Simulation summary

aluminium, substitutional Cd (CdAl), 3.7% Cd; r²SCAN (remark: doubtful: the k-mesh, or the interpolation on it, may be too coarse); electronic DOS in a window of about ±0.4 eV centered on the Fermi energy: 0.368 states/eV per atom
SrRuO3 [I4/mcm]; PBE; electronic DOS in a window of about ±0.4 eV centered on the Fermi energy: 0.524 states/eV per atom; electron spin polarization in an energy window around E_F: -21.79 %; highest spin magnetic moment among all atomic sites: 0.906 μB [expt.: SrRuO3 (Pnma): ordered moment = 1.4 μB (for Ru, at a low temperature, by neutron diffraction, on a powder)]
W3Ge2Si4 [Fmm2], neutral W vacancy (next to 2 Ge and 8 Si), 27-atom cell; r²SCAN; electronic DOS in a window of about ±0.4 eV centered on the Fermi energy: 0.160 states/eV per atom
Al₂Ta₃Sc₃N₂ [Amm2, orthorhombic], In dopant on an Al site (InAl) (11-fold site), 1 in 6; PBEsol; electronic DOS in a window of about ±0.4 eV centered on the Fermi energy: 0.545 states/eV per atom
NbSiC₂ [P6₃mc, hexagonal], Ta dopant on a Nb site (TaNb), 1 in 8; LDA; electronic DOS in a window of about ±0.4 eV centered on the Fermi energy: 0.394 states/eV per atom
PtRu₃ [Pmm2, orthorhombic]; rSCAN; electronic DOS in a window of about ±0.4 eV centered on the Fermi energy: 1.058 states/eV per atom
Sn₄Te₃S₃Se₂, two-dimensional crystal; r²SCAN+D3(BJ); electronic DOS in a window of about ±0.4 eV centered on the Fermi energy: 0.137 states/eV per atom; ΔE_mix vs. isostructural 2D Sn₂S₃Se and 2D Sn₂Te₃Se: 25.36 meV/atom
ordered Si₀.₅Ge₀.₃₇₅Sn₀.₁₂₅ [P3m1, trigonal], neutral Sn-site vacancy (VSn), 32-atom cell; GFN1-xTB (tight binding); electronic DOS in a window of about ±0.4 eV centered on the Fermi energy: 0.271 states/eV per atom
Rb2SbCl6 [Fm-3m], neutral Cl vacancy, 36-atom cell; PBEsol; electronic DOS in a window of about ±0.4 eV centered on the Fermi energy: 0.208 states/eV per atom
Pb₃SnSi₄C₅Ge₃ [Pm, monoclinic]; r²SCAN; electronic DOS in a window of about ±0.4 eV centered on the Fermi energy: 0.191 states/eV per atom; mixing energy relative to Sn₄Si₄C₅Ge₃ and Pb₄Si₄C₅Ge₃ in the Pm structure: -13.58 meV/atom
Ni₂Pd₂GeSi₃ [Pm, monoclinic], neutral Si-site vacancy (VSi) (site 3 of 3), 32-atom cell; PBEsol; electronic DOS in a window of about ±0.4 eV centered on the Fermi energy: 0.294 states/eV per atom
CuPt-ordered Ga2AsSb [R3m], neutral Sb vacancy, 28-atom cell; PBE; electronic DOS in a window of about ±0.4 eV centered on the Fermi energy: 0.143 states/eV per atom
Al₃Pd₄Ge [R3, rhombohedral], Sb dopant on a Ge site (SbGe), 1 in 4; PBE (remark: doubtful); electronic DOS in a window of about ±0.4 eV centered on the Fermi energy: 0.268 states/eV per atom
CaF2-type cobalt disilicide; r²SCAN+rVV10; electronic DOS in a window of about ±0.4 eV centered on the Fermi energy: 0.328 states/eV per atom
ZrSnSe4 [P2/m]; LDA; electronic DOS in a window of about ±0.4 eV centered on the Fermi energy: 0.273 states/eV per atom
iron monoselenide, two-dimensional crystal; LDA (remark: doubtful); electronic DOS in a window of about ±0.4 eV centered on the Fermi energy: 0.723 states/eV per atom
Zr₂Hf₂N₃ [R3m, rhombohedral], neutral Hf-site vacancy (VHf) (3-fold site), under -0.8% of biaxial strain in the (0001) plane (on the ordered crystal's own axes), 28-atom cell; PBE (remark: doubtful); electronic DOS in a window of about ±0.4 eV centered on the Fermi energy: 0.430 states/eV per atom
NbTiSe₂Te₂ [Pm, monoclinic], P dopant on a Se site (PSe) (next to 1 Nb and 2 Ti), 1 in 8; optB88-vdW; electronic DOS in a window of about ±0.4 eV centered on the Fermi energy: 0.523 states/eV per atom
Si5C3Ge2 [Cm], Bi substituting for Si (site 5 of 5), 1 in 15; LDA; electronic DOS in a window of about ±0.4 eV centered on the Fermi energy: 0.148 states/eV per atom
CoFeB [Ima2, orthorhombic], neutral Fe-site vacancy (VFe), under +1.5% of biaxial strain in the (001) plane ({100} on the underlying tetragonal axes), 24-atom cell; PBEsol; electronic DOS in a window of about ±0.4 eV centered on the Fermi energy: 0.862 states/eV per atom; electron spin polarization in an energy window around E_F: -28.70 %; net spin magnetization integrated over the cell: 20.2 μB; highest spin magnetic moment among all atomic sites: 1.964 μB
NiCo₂Fe [P3m1, trigonal]; PBEsol; electronic DOS in a window of about ±0.4 eV centered on the Fermi energy: 1.055 states/eV per atom; electron spin polarization in an energy window around E_F: -36.37 %; highest spin magnetic moment among all atomic sites: 2.282 μB
NbTi₂HfN₄ [P3m1, trigonal]; r²SCAN; electronic DOS in a window of about ±0.4 eV centered on the Fermi energy: 0.383 states/eV per atom
CdInSrSb₂ [P3m1, trigonal], Sn dopant on a Sb site (SnSb) (next to 1 Cd and 3 In), 25% Sn; r²SCAN; electronic DOS in a window of about ±0.4 eV centered on the Fermi energy: 0.216 states/eV per atom
pyrite-type iridium(IV) oxide; PBEsol (remark: doubtful); electronic DOS in a window of about ±0.4 eV centered on the Fermi energy: 0.608 states/eV per atom